Task: estimate the DFT-PBE result for rhombohedral ordered PbSe0.5Te0.5 [#166] (+0.5% biaxial strain in the (0001) plane) (remark: without LO-TO splitting).
Answer: highest Γ-point phonon frequency 117 cm^-1

Task: estimate the PET-OMat-S (machine-learned potential) result for ZrC [P63mc] (on the lattice of SnC) (remark: without LO-TO splitting).
Answer: highest Γ-point phonon frequency 628 cm^-1

Task: estimate the MACE-MPA-0+D3(BJ) (machine-learned potential) result for hexagonal Al2 As1 B2 N2 P1 [#187] (+3.6% shear strain between [11-20] and [0001]) (remark: doubtful: it relaxed to a cell whose proportions differ from the given one's by over 8%; without LO-TO splitting).
Answer: highest Γ-point phonon frequency 839 cm^-1

Task: estimate the DFT (LDA) result for trigonal ordered CdS0.5Se0.5 [#156] (-4.5% biaxial strain in the (0001) plane) (remark: without LO-TO splitting).
Answer: highest Γ-point phonon frequency 295 cm^-1

Q: What does vdW-DF-cx give for WC-type NbN (remark: without LO-TO splitting)?
A: The highest Γ-point phonon frequency is 552 cm^-1.

Q: What does DFT (r2SCAN) give for CaF2-type CoSi2 (-0.5% uniaxial strain along [111]) (remark: without LO-TO splitting)?
A: The highest Γ-point phonon frequency is 352 cm^-1.

Q: What does DFT (LDA) give for tetragonal Ni1 O1 [#129] (remark: without LO-TO splitting)?
A: The highest Γ-point phonon frequency is 648 cm^-1.
In experiments on Ni1 O1 (R-3m), the highest zone-centre phonon is 398.6 cm⁻¹ (295 K, infrared reflectivity).

Q: What does PBE+D3 give for Ga4AsPSb2 [Pm] (remark: doubtful: the cell isn't fully relaxed; without LO-TO splitting)?
A: The highest Γ-point phonon frequency is 344 cm^-1.